Calculations on ZnY3 in P4/mmm, tetragonal with optB86b-vdW yield an average volume per atom of 27 Å3/atom.
Calculations on Rh3In in Pm-3m with PBEsol+DMFT yield a largest screened d-shell local moment in the paramagnetic phase of 0.111 μ_B, a largest instantaneous d-shell magnetic moment of 1.244 μ_B and a m*/m_band of 1.218.
Calculations on MgMoO4 (magnesium molybdate) in I41/amd, tetragonal with DFT-r2SCAN (remark: doubtful: it includes the strain energy of another functional's geometry) yield a ΔE relative to Cmcm of 80.15 meV/atom.
Calculations on SnCuCoTi in F-43m, cubic with PET-OMat-S (machine-learned potential) yield an isotropic shear modulus μ (Hill approximation) of 35.96 GPa, a Young's modulus (Voigt–Reuss–Hill average) of 99.77 GPa, an elastic constant C11 of 170.6 GPa, an elastic constant C12 of 135.7 GPa, an elastic constant C44 of 58.09 GPa and a Poisson's ratio (Voigt–Reuss–Hill average) of 0.387.
With DFT-r2SCAN, we obtain for coesite (silica) in C2/c, monoclinic (+1.2% biaxial strain in the (100) plane) a strain-induced change in total energy of 2.261 meV/atom and a ⟨σ_∥⟩ (tension positive) of 2.581 GPa.
With DFT-HSE06, we obtain for Hf6Nb2CrIn3 in Cmmm an average DOS within approximately ±0.4 eV of the Fermi level of 0.552 states/eV per atom.
With SevenNet-l3i5 (machine-learned potential), we obtain for Hf4ZnSnC2 in P-6m2 an elastic constant C44 of 63.34 GPa, a Poisson's ratio (Voigt–Reuss–Hill average) of 0.311, a longitudinal acoustic velocity (polycrystalline average) of 4.304 km/s, a polycrystalline transverse sound velocity of 2.253 km/s and a Debye temperature Θ_D from the average sound velocity of 291.8 K.
Calculations on Rb2Li2ThO4 in C2/m with DFT-HSE06 yield an a-axis length of 12.78 Å, a lattice parameter b of 3.620 Å, a c lattice constant of 6.827 Å, a density of 5.462 g/cm³, an avg. NN distance r_NN of 2.206 Å and a cell angle beta (conventional cell) of 112.3 degrees.
Calculations on InAl3P3Bi in P3m1, trigonal with DFT-HSE06 yield an elastic constant C33 of 147.4 GPa, an elastic constant C44 of 30.12 GPa, a Poisson's ratio (Voigt–Reuss–Hill average) of 0.273, a longitudinal acoustic velocity (polycrystalline average) of 5.319 km/s, a polycrystalline transverse sound velocity of 2.974 km/s and a Debye temperature Θ_D from the average sound velocity of 340.3 K.
With DFT-r2SCAN, we obtain for Al5InAsSb5 in P3m1, trigonal (+3% biaxial strain in the (11-20) plane, other dimensions held) a strain-induced change in total energy of 20.96 meV/atom and a ⟨σ_∥⟩ (tension positive) of 3.587 GPa.
With DFT-PBEsol, we obtain for ZnAl3Ca in I4mm, tetragonal a room-temperature resistivity of 10 uOhm cm.
Calculations on HfCoNiSi3 in R3m (at 4 GPa) with PET-OMat-S (machine-learned potential) yield an average volume per atom of 14 Å3/atom.
With PET-MAD-S 1.6 (machine-learned potential), we obtain for K2GeAs2 in Ibam, orthorhombic a ΔH_f of -0.5 eV per atom.
With DFT-HSE06, we obtain for Zr2SrBaO6 in Imm2, orthorhombic (on the lattice of BaSrPb2O6) a computed E_g of 4.8 eV.
Calculations on 10H-SiC in P3m1 (-0.5% uniaxial strain along [0001]) with PBE0-1/3 yield a computed E_g of 4.2 eV. As measured, unstrained SiC (6H, P63mc) has a band gap of 3.02 eV.
With PBEsol0, we obtain for ZrBaSb2O8 in P-3m1, trigonal (on the lattice of BaZrP2O8) (remark: without LO-TO splitting) a highest Γ-point phonon frequency of 1131 cm^-1.
With DFT-r2SCAN, we obtain for Ga2ZrLuLa in I-4m2, tetragonal (at 4 GPa) an a-axis length of 4.387 Å, a c lattice constant of 12.27 Å, a density of 7.657 g/cm³, an avg. NN distance r_NN of 2.797 Å, a shortest bond length from Lu to its first coordination sphere of 2.861 Å and a longest Lu–neighbour distance in the first coordination sphere of 3.102 Å.
Calculations on Mg4HgSe4Te in Imm2, orthorhombic with vdW-DF3-opt2 yield an average volume per atom of 28 Å3/atom.
Calculations on Zn2Au2Pd in R-3m, rhombohedral (-1.5% biaxial strain in the (0001) plane) with DFT-PBEsol (remark: without LO-TO splitting) yield a highest Γ-point phonon frequency of 202 cm^-1.
With DFT-PBEsol, we obtain for LuC8 in P6/mmm (on the lattice of LaC8) a computed E_g of 0.0 eV.
Calculations on ZnPbSSe in P3m1, trigonal with DFT-PBEsol (remark: doubtful) yield a mean high-frequency relative permittivity of 9.676 and an isotropically averaged refractive index n(λ → ∞) of 3.111.
Calculations on CdSe (cadmium selenide) in Fm-3m, cubic (+2.4% biaxial strain in the (110) plane, other dimensions held) with DFT-HSE06 (remark: doubtful) yield a computed E_g of 0.5 eV. Experimentally, unstrained CdSe (phase not stated) has a band gap of 1.74 eV (direct, approximate).
With DFT-PBEsol, we obtain for W3TiSi8 in P4/mmm a room-temperature resistivity of 19 uOhm cm.
With DFT-HSE06, we obtain for GaAl2Lu2N5 in R-3m, rhombohedral a Debye temperature Θ_D from the average sound velocity of 555.4 K.
Calculations on RhIrY2 in Fm-3m, cubic with DFT-HSE06 yield an average DOS within approximately ±0.2 eV of the Fermi level of 0.301 states/eV per atom and a mean Fermi speed of 5.556 10⁵ m/s.
With r2SCAN+rVV10, we obtain for V2Ta2C3 in R3m, rhombohedral (on the lattice of Ta2Nb2C3) an average DOS within approximately ±0.2 eV of the Fermi level of 0.479 states/eV per atom.
Calculations on wurtzite gallium nitride with DD-r2SCANH yield a computed E_g of 3.7 eV. In experiments on GaN (P63mc), the band gap is 3.39 eV (2H, 300 K).
With DFT-PBEsol, we obtain for zinc-blende SiGe (+0.75% uniaxial strain along [110]) (remark: without LO-TO splitting) a highest Γ-point phonon frequency of 406 cm^-1. In the lab, Si0.5Ge0.5 (diamond-type random alloy, Fd-3m) shows a highest zone-centre phonon of 490 cm⁻¹ (film, 300 K, Raman scattering).
Calculations on AgKCsSb in P21/m, monoclinic (-2.4% biaxial strain in the (001) plane) with DFT-r2SCAN yield a frequency of the lowest Γ-point optical mode (negative values denote imaginary frequencies) of 39.82 cm^-1.
Calculations on SiGe2 in C2221 with DFT-r2SCAN yield a mean high-frequency relative permittivity of 22.47 and an isotropically averaged refractive index n(λ → ∞) of 4.740.
With DFT-r2SCAN, we obtain for BaLiP in P-6m2, hexagonal an a-axis length of 4.417 Å, a c lattice constant of 4.514 Å, a density of 3.815 g/cm³, an avg. NN distance r_NN of 2.835 Å and an average distance between Ba and its 12 nearest neighbours of 3.406 Å.
Calculations on ScLaGe2O7 in C2, monoclinic with DFT-PBEsol yield a ΔH_f of -2.6 eV per atom.